Computed values

Hg2GeTe4 (I-4), temperature: 300 / r2SCAN+rVV10 / κ_L,c(300 K) from DFT (r2SCAN) + phonon BTE: 0.78 W m-1 K-1; vs experiment: thermal conductivity = 1 W/(m K) (polycrystal, 323 K, less the electrons' part)
monazite-type lanthanum chromate(V) / r2SCAN+U / modulus of rigidity: 43 GPa / Young modulus: 115 GPa
CuNb3O8 (P-1, #2), temperature: 300 / Boltzmann equation in the hybrid HSE06 / orientationally averaged κ_ph at T = 300 K from the BTE with HSE06 force constants: 6.61 W m-1 K-1 / HSE06 Boltzmann-transport lattice thermal conductivity κ_l along the poorest-conducting direction at 300 K: 3.31 W m-1 K-1 / κ_L anisotropy (max/min) at 300 K from the HSE06 phonon BTE: 2.77 / average phonon linewidth as a percentage of frequency at 300 K from a BTE calculation at the HSE06 level: 2.04 % / proportion of lattice thermal conductivity due to interband phonon tunnelling at 300 K (Boltzmann transport, HSE06): 8.63 %
alpha-Fe2O3 (R-3c) / r2SCAN / total magnetic moment per atom: 0.00 μ_B/atom; vs experiment: saturation moment per atom = 0.002 μB (α (hematite), in a saturating field, along perpendicular to [111], weak ferromagnetic moment of canted antiferromagnet)